trigonal cobalt nickel selenide (CoNiSe$_{2}$) (P$\bar{3}$m1, trigonal); PET-OMat-S (machine-learned potential); volume 15 Å³/atom
cubic mercuric peroxide (Pa$\bar{3}$, cubic); GGA-PBE; volume 15 Å³/atom [experimental value: HgO2 (Pbca): volume 14.62 Å³/atom (diffraction)]